Calculated properties

When CuHfTiSb3 (Pmm2, orthorhombic) is calculated with DFT-PBEsol, the volume is 20.1 Å³/atom. We ran DFT-PBE on GaAlNP (P3m1, trigonal) and found that its lowest optical phonon at the zone centre (negative if imaginary) is 119.8 cm⁻¹. We ran GW (G0W0@LDA) on AgCl (P63mc) and found that its calculated band gap is 2.58 eV. As measured, AgCl (Fm-3m) has a band gap of 3.0 eV. When ordered Sn0.5Si0.5O2 (Cmmm, orthorhombic) is calculated with DFT-PBEsol (remark: without LO-TO splitting), the highest zone-center phonon frequency is 826 cm-1. We ran DFT-PBE on FeNiB (Fmmm, orthorhombic) (-2% (010) biaxial strain) and found that its longest distance from Ni to its first shell of neighbours is 2.674 Å and its strain normal to the (010) plane is 1.532 %. We ran DFT-PBE on PdNiAu2Sn4 (P-3m1, trigonal) (+2.4% (0001) biaxial strain) and found that its density of states within about 0.2 eV of the Fermi level is 0.452 states/eV per atom. We ran MACE-MPA-0 (machine-learned potential) on ordered Si0.5Ge0.5ZrO4 (P-4m2, tetragonal) and found that its formation energy is -2.54 eV/atom. When W3ReS5Se3 (P3m1) is calculated with PET-OMat-S (machine-learned potential) (remark: doubtful: it includes the strain energy of another functional's geometry), the formation energy is -0.55 eV/atom. We ran DFT (r2SCAN) on ordered Ga0.5Al0.5As0.5Sb0.5 (R3m, rhombohedral) and found that its calculated band gap is 0.71 eV. We ran revPBE on BiNbSe4 (Cmmm, orthorhombic) (remark: doubtful) and found that its density of states within about 0.2 eV of the Fermi level is 0.273 states/eV per atom. We ran DFT (LDA) on ordered HgCl0.5I0.5 (I4mm, tetragonal) (uniaxial strain ε = +1% along [110]) and found that its energy relative to the unstrained cell is 0.361 meV/atom and its uniaxial stress, positive in tension is 0.391 GPa. When cubic ZrO2 (Fm-3m, cubic) is calculated with DFT (LDA), the formation energy is -3.87 eV/atom. In the lab, ZrO2 (monoclinic, P21/c) shows a formation enthalpy of -1100.6 kJ/mol (298 K).